TaRuC2 in P4/mmm | GGA-PBE | average volume per atom: 10.7 Å³ per atom
cubic barium dichloride in Fm-3m | PET-OMAD-S+D3(BJ) (machine-learned potential) | average volume per atom: 30.7 Å³ per atom; vs lab value: volume = 32.95 Å³/atom (diffraction)